Task: estimate the r2SCAN meta-GGA result for Al1 Ga1 Sb2 (space group P-4m2, No. 115).
Answer: orientationally averaged effective hole mass (harmonic average) 0.129 m_e

Q: What does DFT-LDA give for GaIn2P2As (space group P3m1)?
A: The cell volume per atom is 23.9 Å3/atom.

Task: estimate the DFT (PBEsol) result for F6 Hf1 Zn1 (space group Fm-3m, No. 225) (-3.6% (110) biaxial strain).
Answer: cell volume per atom 15.6 Å3/atom

Q: What does MACE-MPA-0 (machine-learned potential) give for Cd1 Mg1 O3 Sn1 (space group Pmm2, No. 25)?
A: The E_form is -1.61 eV per atom.

Q: What does HSE06@PBE give for Cd1 O4 Zn3 (space group Cm, No. 8) (uniaxial [100] strain of -1%)?
A: The theoretical minimum direct energy gap is 1.886 eV.
Experimentally, Cd1 O4 Zn3 (alloy, P63mc) has a band gap of 2.46 eV (film, near-band-edge luminescence).

Task: estimate the HSE06 hybrid DFT result for Mn1 S3 Sb1 (space group R-3, No. 148) (-1.6% (0001) biaxial strain).
Answer: magnetization M 0.00 Bohr magnetons per atom

Q: What does PET-OMat-S (machine-learned potential) give for Al2 As8 Ga3 In3 (space group P3m1, No. 156) (+1.2% (0001) biaxial strain)?
A: The strain energy is 2.839 meV/atom and the average in-plane stress (σ_xx + σ_yy)/2 (tensile > 0) is 1.423 GPa.

Q: What does DFT (PBEsol) give for Cs2 I6 Sn1 (space group Fm-3m, No. 225) (+0.75% (001) biaxial strain) (remark: without LO-TO splitting)?
A: The maximum zone-center phonon frequency (no LO-TO splitting) is 158 1/cm.

Task: estimate the r2SCAN meta-GGA result for Li4MnCo3O8 (space group R-3m) (remark: doubtful).
Answer: density of states within about 0.4 eV of the Fermi energy 0.314 states/eV per atom

Q: What does DFT (PBE) give for fcc Pt?
A: The cell volume per atom is 15.6 Å3/atom.
Measurements on it find a volume of 15.09 Å³/atom (diffraction).

Task: estimate the vdW-DF-C09 result for Al1 B3 N3 P1 (space group Cm, No. 8).
Answer: cell volume per atom 10.8 Å3/atom

Q: What does r²SCAN+rVV10+SOC give for trigonal Te (space group P3_121, No. 152) (at a pressure of 4 GPa) (remark: without LO-TO splitting)?
A: The maximum zone-center phonon frequency (no LO-TO splitting) is 134 1/cm.
As measured, Te (hexagonal (trigonal) tellurium, P3121) at ambient pressure has a highest zone-centre phonon of 141.1 cm⁻¹ (Raman).

Q: What does PBE+D3(BJ) give for Sb2PI (space group P3m1) (at 4.5 GPa)?
A: The theoretical bandgap is 0.00 eV.

Q: What does DFT (PBE) give for Ag1 Au1 Pd1 Sn1 (space group P3m1, No. 156) (remark: doubtful)?
A: The average band velocity magnitude at E_F is 7.124 10⁵ m/s.

Task: estimate the HSE06 hybrid DFT result for Al2 N1 P1 (space group P3m1, No. 156) (-2% (0001) biaxial strain).
Answer: theoretical bandgap 0.00 eV

Task: estimate the DFT (PBE) result for Fe2 Ga3 Ge2 Ni3 (space group Cmcm, No. 63).
Answer: a-axis length 3.941 Å, lattice parameter b 12.36 Å and cell length c 10.90 Å

Task: estimate the DFT (PBEsol) result for Pb3S2Se (space group I4/mmm) (+1% biaxial strain in the (001) plane, other dimensions held).
Answer: theoretical minimum direct energy gap 0.231 eV

Task: estimate the DFT (PBEsol) result for InGaN2 (space group P3m1) (at 6 GPa).
Answer: a-axis length 3.311 Å, cell length c 5.446 Å, density 6.828 g/cm3, nearest-neighbor distance averaged over all atoms 1.970 Å, min. Ga–1NN distance 1.902 Å and longest center-to-vertex distance in the Ga coordination polyhedron 1.997 Å

Q: What does SevenNet-l3i5 (machine-learned potential) give for Ag2 Li1 Sb1 (space group Fm-3m, No. 225)?
A: The cell volume per atom is 19.5 Å3/atom.

Q: What does DFT (PBEsol) give for O8 Si1 Sn1 Zn4 (space group I-4, No. 82) (at the lattice parameters of Zn4GeSiO8) (remark: doubtful)?
A: The orientationally averaged effective hole mass (harmonic average) is 4.227 m_e.

Q: What does r2SCAN meta-GGA give for Hf1 N1 Ta1 (space group Pm, No. 6) (Pm site ordering, fraction of unlike pairs = 50%)?
A: The E_form is -1.24 eV per atom.

Q: What does LAK give for B5 Ga1 N5 Sb1 (space group P3m1, No. 156)?
A: The density of states within about 0.4 eV of the Fermi energy is 0.258 states/eV per atom.

Task: estimate the MACE-MPA-0 (machine-learned potential) result for As1 B3 P2 (space group Cm, No. 8).
Answer: cell volume per atom 12.5 Å3/atom

Q: What does DFT (PBEsol) give for Bi1 Ge1 Sb1 Te4 (space group R3m, No. 160) (+2% biaxial strain in (0001), no Poisson relaxation)?
A: The nearest-neighbor distance averaged over all atoms is 3.021 Å, the min. Te–1NN distance is 2.905 Å and the longest center-to-vertex distance in the Te coordination polyhedron is 3.457 Å.